How well do first-principles methods describe TlZnP3O9 (Pbcm)?

Volume
- calculated, r2SCAN: 14.24 Å³/atom
- measured: 14.10 Å³/atom (diffraction)